Computed values

1T-TiS2 (P-3m1), Al substituting for Ti, 1 in 9 | r2SCAN+D3(BJ) | substitution energy 2.24 eV
(010)-oriented Al₅GaSb₆ surface (Cm, no. 8), 6.6 Å film | r²SCAN | EA 4.80 eV
(0001)-oriented alpha-quartz silica surface (P3₂21, no. 154), 9.1 Å film | PBE | EA 4.20 eV; vs lab value: SiO2 (amorphous): electron affinity 0.9 eV (300 K, approximate)
Cu₃Pt (Pm-3m, no. 221) | PBEsol | a 3.661 Å | density 13.05 g cm⁻³ | mean nearest-neighbor separation 2.589 Å | shortest interatomic distance 2.589 Å; vs lab value: a = 3.68 Å (cP4)
dicobalt boride (Co₂B) (I4/mcm, no. 140) | LDA | magnetic moment 0.74 μB/atom; vs lab value: net moment 0.54 μB/atom (at a low temperature, by magnetometry, on a single crystal)
Y₂ScIn₃N₆ (C2, no. 5) | WC (remark: doubtful: it includes the strain energy of another functional's geometry) | E_form -1.10 eV/atom
Zn₃P₂S₈ (P-4n2, no. 118) | HSE06 | calculated widest DOS gap near the Fermi level EF 3.408 eV | calculated gap between the highest occupied and lowest unoccupied levels 3.408 eV; vs lab value: band gap 3.12 eV (optical)
Sc4YN5 (C2/m), (100) surface, 14.1 Å film | PBE | surface energy per unit area 2.78 J m-2
rubidium hexaiodoplatinate (Rb₂PtI₆) (Fm-3m, no. 225) | PET-MAD-S 1.6 (machine-learned potential) | K0 11 GPa
TaNbC2 (P4/mmm), (110) surface, 4.5 Å film | PBEsol | workfunction 3.44 eV
SnSSe (P-3m1, no. 164), neutral tin self-interstitial (Snᵢ), 24-atom cell | PBE+D3(BJ) | maximum displacement of a host atom from its unrelaxed position 0.274 Å
V2MnCoSb2 (R3m), (11-20) surface, 6.2 Å film | r²SCAN (remark: doubtful: it includes the strain energy of another functional's geometry) | surface energy per unit area 2.01 J m-2